{"formula": "Cl2Cs2F4Ti", "sg": "C2/m, #12", "case": "at 2 gigapascals", "xc": "DFT (r2SCAN)", "calculated band gap [eV]": 3.5}
{"formula": "B2BaMgS6Sr", "sg": "Cm, #8", "case": "(100) biaxial strain, ε = +2%", "xc": "r2SCANh", "calculated band gap [eV]": 2.7}
{"formula": "AsAu2InTe4", "sg": "P1, #1", "xc": "GW (G₀W₀@PBE)", "calculated band gap [eV]": 0.6}
{"formula": "AuI", "sg": "F-43m, #216", "xc": "hybrid DFT (HSE06)", "calculated band gap [eV]": 0.7}
{"formula": "H6NaRuY", "sg": "F-43m, #216", "case": "(111) biaxial strain, ε = -0.8%", "xc": "B3LYP", "calculated band gap [eV]": 4.4}
{"formula": "CuAuSn", "sg": "R-3m", "xc": "DFT (r2SCAN)", "calculated band gap [eV]": 0.0}
{"formula": "MgTiIrGa", "sg": "F-43m", "xc": "hybrid DFT (HSE06)", "calculated band gap [eV]": 1.7}
{"formula": "AcNa2S4Y", "sg": "P2/m, #10", "case": "at 1.5 gigapascals", "xc": "hybrid DFT (HSE06)", "calculated band gap [eV]": 3.3}
{"formula": "BiNa2O4Y", "sg": "P2/m, #10", "case": "at 2.5 gigapascals", "xc": "evGW0@PBEsol", "calculated band gap [eV]": 3.5}
{"formula": "AgTi3", "sg": "P4/mmm, #123", "xc": "DFT (PBEsol)", "calculated band gap [eV]": 0.0}
{"formula": "AsGaSr", "sg": "P3m1, #156", "xc": "hybrid DFT (HSE06)", "calculated band gap [eV]": 0.5}
{"formula": "Sc2SnTe", "sg": "R3m, #160", "xc": "hybrid DFT (HSE06)", "calculated band gap [eV]": 0.0}
{"formula": "MgN2Sc4Ti2Zn", "sg": "I4/mmm, #139", "xc": "HISS", "calculated band gap [eV]": 0.0}
{"formula": "ilmenite-type MgGeO3", "sg": "R-3", "xc": "DD-r2SCANH", "calculated band gap [eV]": 7.6, "experimental value": "MgGeO3 (Pbca): optical gap 5.68 eV (polycrystal, 295 K, diffuse reflectance)"}
{"formula": "Ag2CuPd5", "sg": "I4/mmm, #139", "xc": "hybrid DFT (HSE06)", "calculated band gap [eV]": 0.0}
{"formula": "Cd2Te3Zn", "sg": "P3m1, #156", "case": "(0001) biaxial strain, ε = +0.5%", "xc": "B3LYP", "calculated band gap [eV]": 1.7}
{"formula": "BSi", "sg": "R3m, #160", "case": "in the AlB lattice", "xc": "DFT (r2SCAN)", "calculated band gap [eV]": 0.0}
{"formula": "AgPdSn", "sg": "Cm, #8", "case": "in the AgInSn lattice", "xc": "hybrid DFT (HSE06)", "calculated band gap [eV]": 0.0}
{"formula": "Sn3GeS4", "sg": "Pm", "case": "on the lattice of Sn3GeSe4", "xc": "SOGGA", "calculated band gap [eV]": 1.2, "experimental value": "Ge0.25Sn0.75S (Pnma): band gap 1.27 eV (nanostructure, diffuse reflectance)"}
{"formula": "AgFNa2Po", "sg": "P4/mmm, #123", "xc": "hybrid DFT (HSE06)", "calculated band gap [eV]": 0.0}
{"formula": "cubic perovskite CsHgF3", "sg": "Pm-3m", "case": "-3.6% biaxial strain in the (111) plane, other dimensions held", "xc": "HSE06@PBE", "calculated band gap [eV]": 2.5}
{"formula": "Co2ScSn", "sg": "Fm-3m, #225", "case": "at 15 gigapascals", "xc": "HISS", "calculated band gap [eV]": 0.0}
{"formula": "MgSe3TeZn3", "sg": "Pmm2, #25", "case": "in the CdZn3Se3Te lattice", "xc": "AM05+U", "calculated band gap [eV]": 1.3}
{"formula": "AsCdNa", "sg": "F-43m, #216", "xc": "HSEsol", "calculated band gap [eV]": 0.2}
{"formula": "CuAlCOCl4", "sg": "P-1", "case": "-0.5% uniaxial strain along [100]", "xc": "r2SCAN+D3(BJ)", "remark": "doubtful: the cell may not be fully relaxed", "calculated band gap [eV]": 4.1}
{"formula": "Li7Ni", "sg": "Fm-3m, #225", "case": "in the NiAg7 lattice", "xc": "HISS", "calculated band gap [eV]": 0.0}
{"formula": "LuTlSSe", "sg": "P-6m2", "xc": "MS-PBEl", "calculated band gap [eV]": 1.2}
{"formula": "AlCoSi", "sg": "P21/m, #11", "case": "at 6 gigapascals", "xc": "HSE03", "calculated band gap [eV]": 0.0}
{"formula": "Ge13Pb", "sg": "I-4m2, #119", "xc": "hybrid DFT (HSE06)", "calculated band gap [eV]": 0.0}
{"formula": "Al5RhY", "sg": "P4/mmm, #123", "xc": "hybrid DFT (HSE06)", "calculated band gap [eV]": 0.0}
{"formula": "AgAuCuPd", "sg": "I-4m2, #119", "xc": "optPBE-vdW", "calculated band gap [eV]": 0.0}
{"formula": "Ba2O6ScSn", "sg": "Fm-3m, #225", "xc": "WC", "calculated band gap [eV]": 0.0}